Calculated properties

[B3LYP] ordered Mg0.5Zn0.5Se0.25Te0.75 (Pm, no. 6), +1% biaxial strain in the (001) plane: calculated smallest direct gap = 2.112 eV
[rev-vdW-DF2] ScB2N3 (C2/m, no. 12) (remark: doubtful: the cells may differ in a second way, such as a distortion that only some of them made, so their differences needn't come from the stated change): hole mass (harmonic mean over directions) = 2.011 m_e
[PBEsol] HfNbO4 (R-3m, no. 166), -2% biaxial strain in the (0001) plane: strain normal to the (0001) plane = 2.662 %
[PBE+D3(BJ)] WSSe (Cm, no. 8), -0.8% biaxial strain in the (100) plane: calculated band gap = 0.83 eV; vs observed: WSSe (P3m1): optical gap 1.9 eV (film, 1 layer, 0 K, photoluminescence)
[PBE+D3(BJ)] simple cubic As: mean Fermi velocity = 16.75 10⁵ m/s
[revPBE] Sc2Ru3Cu3C2 (Pmmm) (remark: doubtful: it includes the strain energy of another functional's geometry): energy relative to the P-4m2 order = 0.862 meV/atom
[PBE+D3(BJ)] ordered Sn0.5Ge0.5Se2 (P-3m1, no. 164): density of states within about 0.2 eV of the Fermi level = 0.182 states/eV per atom, shear modulus (Hill average) = 18.56 GPa, Young's modulus (Hill average) = 47.82 GPa, elastic constant C11 = 105.9 GPa, elastic constant C12 = 35.45 GPa, elastic constant C13 = 23.12 GPa
[PBE+U] GdRuC4 (Pbam): lattice constant a = 8.376 Å, lattice constant b = 9.349 Å, lattice constant c = 3.345 Å